Simulation summary

Na2ZnSiO4 (sodium zinc orthosilicate) (space group #7), +2.4% biaxial strain in the (001) plane, other dimensions held | DFT-PBE | calculated direct gap Eg,dir 3.109 eV
NaCl-type barium monosulfide, -2% uniaxial strain along [001] | DFT-PBEsol | calculated direct gap Eg,dir 2.030 eV; vs experiment: unstrained BaS (NaCl type, Fm-3m): smallest direct gap 3.94 eV (single crystal, 2 K, direct gap at X point)
3R-silver aluminium oxide | GW (G₀W₀@PBE) | calculated direct gap Eg,dir 4.107 eV
Al3PSb2 (space group #156) | AM05 | calculated direct gap Eg,dir 0.381 eV
ordered Sn0.5Si0.5C (space group #186) | HSE06@PBE | calculated direct gap Eg,dir 3.391 eV
Hf2Zr4Ni3Pt3Ge6 (space group P-4m2), +2.25% shear strain between [100] and [001] | DFT-PBEsol | calculated direct gap Eg,dir 0.403 eV
Ba3ZrTi2O9 (space group P4mm) | rVV10 | calculated direct gap Eg,dir 2.055 eV
In2GaAlSbAs3 (space group #25), +1% uniaxial strain along [010] | DFT-HSE06 | calculated direct gap Eg,dir 0.950 eV
LuAgZnP2 (space group #156), +2% uniaxial strain along [0001] | HSE06@PBE | calculated direct gap Eg,dir 1.471 eV
ZrSSe (space group #156) | HSE06@PBE | calculated direct gap Eg,dir 1.678 eV
Pb3SO6, 2D sheet | PBE0@PBE | calculated direct gap Eg,dir 4.547 eV
LiMg6InO8 (space group #123), +1.5% biaxial strain in the (110) plane, other dimensions held | LAK | calculated direct gap Eg,dir 3.323 eV
KLaSn2O6 (space group #123) | DFT-PBE | calculated direct gap Eg,dir 1.712 eV
NaLaPb2O6 (space group #121) | DFT-r2SCAN | calculated direct gap Eg,dir 0.368 eV
Pb3ZrTi2O9 (space group Pm), -1.5% uniaxial strain along [010], other dimensions held | DFT-PBEsol | calculated direct gap Eg,dir 2.246 eV
TiSiO4 (titanium orthosilicate) (space group #65), -1.5% biaxial strain in the (001) plane | HSEsol | calculated direct gap Eg,dir 2.628 eV
ordered Hf0.5Ti0.5O2 (space group #109) | DFT (LDA) | calculated direct gap Eg,dir 2.497 eV
rock-salt germanium(II) telluride (space group #225), at 2 GPa | r2SCAN+SOC (remark: doubtful: the gap is so narrow that the bands may be crossed or inverted) | calculated direct gap Eg,dir 0.028 eV
MgB2ZrO6 (space group #148), -1.5% biaxial strain in the (0001) plane | HSE06@PBE | calculated direct gap Eg,dir 6.614 eV
Hf3SiO8 (space group C2/m) | GLLB-SC | calculated direct gap Eg,dir 5.540 eV
rutile zinc(II) fluoride (space group #136), -0.8% uniaxial strain along [100] | mBJ | calculated direct gap Eg,dir 6.567 eV; vs experiment: unstrained ZnF2 (P42/mnm): band gap 7.0 eV
GaN (gallium mononitride) | DFT-HSE06 | calculated direct gap Eg,dir 2.954 eV; vs experiment: band gap 3.36 eV (hexagonal, 300 K)
Na3LiS4 (space group P-3m1) | HSE06@PBE | calculated direct gap Eg,dir 2.426 eV
ordered Cd0.25Zn0.75O (space group #38) | HSE06@PBE | calculated direct gap Eg,dir 1.746 eV; vs experiment: Cd0.25Zn0.75O (alloy, P63mc): band gap 2.46 eV (film, near-band-edge luminescence)
ZrS3 (zirconium trisulphide) (space group #11), -2% biaxial strain in the (001) plane | rVV10 | calculated direct gap Eg,dir 1.021 eV; vs experiment: unstrained ZrS3 (ZrSe3 type, P21/m): smallest direct gap 2.57 eV (single crystal, E perpendicular to b, optical absorption)
ordered AlP0.75Sb0.25 (space group #38) | r2SCAN+rVV10 | calculated direct gap Eg,dir 0.785 eV
Cs2PtI6 (cesium hexaiodoplatinate(IV)) (space group #225), +1.6% biaxial strain in the (111) plane | DFT-r2SCAN | calculated direct gap Eg,dir 0.830 eV; vs experiment: unstrained Cs2PtI6 (Fm-3m): optical gap 1.3 eV (powder, UV-vis-NIR with integrating sphere)
AlAs (aluminium arsenide), +1.5% biaxial strain in the (001) plane, other dimensions held | DFT-PBE | calculated direct gap Eg,dir 1.488 eV; vs experiment: unstrained AlAs (zincblende, F-43m): smallest direct gap 3.03 eV (300 K, excitonic gap, photoluminescence)
CdZn2O3 (space group #8) | HSE06@PBE | calculated direct gap Eg,dir 1.689 eV
BaPbSr2Hf4O12 (space group #139) | PBE0@PBE | calculated direct gap Eg,dir 6.035 eV
CsRbLi4Cl6 (space group #12) | r2SCAN+rVV10 | calculated direct gap Eg,dir 5.803 eV
BiSbSeTe2, 2D sheet | PBE0@PBE | calculated direct gap Eg,dir 2.004 eV